DFT results

Task: estimate the DFT (r2SCAN) result for FeSnF₆ in R3̄.
Answer: magnetization M 0.50 μB per atom

Q: What does r²SCANh give for EuOH in R3̄m ((0001) plane strained biaxially by -4.5%)?
A: The magnetization M is 2.00 μB per atom.

Task: estimate the DFT (PBEsol) result for NiPtO3 in R-3.
Answer: magnetization M 0.00 μB per atom

Task: estimate the HSE12 result for CoMn in Pm-3m.
Answer: magnetization M 2.90 μB per atom

Task: estimate the DFT (r2SCAN) result for CoCu₈ in I4/mmm (keeping the CoNi₈ lattice).
Answer: magnetization M 0.19 μB per atom

Q: What does r²SCAN+rVV10 give for ordered IrCo₂Al₀.₅Ga₂.₅ in I4/mmm?
A: The magnetization M is 0.17 μB per atom.

Q: What does mBEEF give for Mn2SiMoC4 in P3m1?
A: The magnetization M is 0.79 μB per atom.

Task: estimate the hybrid DFT (HSE06) result for MnIrPtAl in F4̄3m.
Answer: magnetization M 1.26 μB per atom

Task: estimate the DFT (PBEsol) result for ErPdSn in P-62m.
Answer: magnetization M 0.88 μB per atom

Q: What does rVV10 give for orthorhombic CuGeO3 in Pmma (-1% uniaxial strain along [010]) (remark: not the ground state)?
A: The magnetization M is 0.20 μB per atom.

Q: What does WC give for Ba₂LaRuO₆ in R3̄ (under uniaxial strain of +2% in the [112̄0] direction) (remark: not the ground state)?
A: The magnetization M is 0.30 μB per atom.

Task: estimate the DFT (LDA) result for HfFeIrZn in F4̄3m.
Answer: magnetization M 0.17 μB per atom

Q: What does DFT (r2SCAN) give for ZrCuAl in Imma (remark: doubtful)?
A: The magnetization M is 0.34 μB per atom.

Task: estimate the PBEsol+SOC result for Co5NiAl2 in I4/mmm.
Answer: magnetization M 0.83 μB per atom

Q: What does DFT (r2SCAN) give for GdScO3 in Pnma (-1% uniaxial strain along [001])?
A: The magnetization M is 1.40 μB per atom.

Task: estimate the optPBE-vdW result for manganese aluminum in Pm3̄m.
Answer: magnetization M 0.93 μB per atom

Q: What does DFT (LDA) give for CaRhP in P6₃/mmc (keeping the CaAuP lattice)?
A: The magnetization M is 0.00 μB per atom.

In the lab, FeGe (cubic B20, P213) shows a saturation moment per atom of 0.5 μB.
Q: What does vdW-DF-cx give for hexagonal iron germanide?
A: The magnetization M is 0.66 μB per atom.

Task: estimate the DFT (r2SCAN) result for MgTaCo₂ in P4/mmm.
Answer: magnetization M 0.33 μB per atom

Task: estimate the DFT (PBEsol) result for Mn₃Cu in Pm3̄m (keeping the Mn₃Pt lattice).
Answer: magnetization M 0.50 μB per atom

Task: estimate the DFT (r2SCAN) result for Na2ScMnSe4 in P2/m.
Answer: magnetization M 0.50 μB per atom

Task: estimate the DFT (PBEsol) result for Rb₂VCl₃F in Immm (under uniaxial strain of +0.8% in the [001] direction) (remark: not the ground state).
Answer: magnetization M 0.43 μB per atom

Task: estimate the rev-vdW-DF2 result for VSnS₃Se in Pm.
Answer: magnetization M 0.13 μB per atom

Q: What does PBEsol+SOC give for ScPtCo₂ in P4/mmm (at 10 gigapascals)?
A: The magnetization M is 0.67 μB per atom.